MoSi₂ in No. 123 was studied in MS-B86bl (remark: doubtful: it includes the strain energy of another functional's geometry), where its enthalpy of formation equals 0.29 eV atom⁻¹. Measurements on MoSi2 (I4/mmm) find a formation enthalpy of -131.9 kJ/mol (298 K).
Within PBEsol, Er₂AsO₂ in No. 139 is found to have an enthalpy of formation of -2.53 eV atom⁻¹.
Within PBEsol+D3(BJ)+SOC, Po3TeSe8 in P2/m (remark: doubtful: it includes the strain energy of another functional's geometry) is found to have an enthalpy of formation of 0.00 eV atom⁻¹.
Within AM05, orthorhombic PtGe (remark: doubtful: it includes the strain energy of another functional's geometry) is found to have an enthalpy of formation of -0.51 eV atom⁻¹. As measured, it has a formation enthalpy of -0.47 eV per atom (by direct synthesis calorimetry).
Within LDA, AlZnCuNi in No. 216 is found to have an enthalpy of formation of -0.35 eV atom⁻¹.
Ir4Sb4TeSe3 in R3 was studied in mBEEF, where its enthalpy of formation equals -0.44 eV atom⁻¹.
Within r2SCAN, NiPt₃Mn₄ in No. 123 is found to have an enthalpy of formation of -0.58 eV atom⁻¹.
Within PET-MAD-S 1.6 (machine-learned potential), MgYPdGa in F-43m is found to have an enthalpy of formation of -0.67 eV atom⁻¹.
Within SevenNet-0 (machine-learned potential), LaLu3Te4F4 in Imm2 is found to have an enthalpy of formation of -2.48 eV atom⁻¹.
Mn₂Cd₃SeTe₄ in No. 119 was studied in PBEsol (remark: not the ground state), where its enthalpy of formation equals -0.23 eV atom⁻¹.
YSi₂TaS₈ in No. 119 was studied in PBEsol, where its enthalpy of formation equals -0.93 eV atom⁻¹.
Within PET-OMAD-S (machine-learned potential), Na₃SbS₂Se₂ in No. 42 is found to have an enthalpy of formation of -0.74 eV atom⁻¹.
Sr4Bi2O in I4/mmm was studied in r2SCAN, where its enthalpy of formation equals -1.72 eV atom⁻¹.
Pd2AgSn2 in P3m1 was studied in PET-OMat-S (machine-learned potential), where its enthalpy of formation equals -0.37 eV atom⁻¹.
Within MS1, PtHfSSe₃ in No. 156 (remark: doubtful: it includes the strain energy of another functional's geometry) is found to have an enthalpy of formation of -0.94 eV atom⁻¹.
Within LAK, AlZr₂C in No. 166 (remark: doubtful: it includes the strain energy of another functional's geometry) is found to have an enthalpy of formation of -0.70 eV atom⁻¹.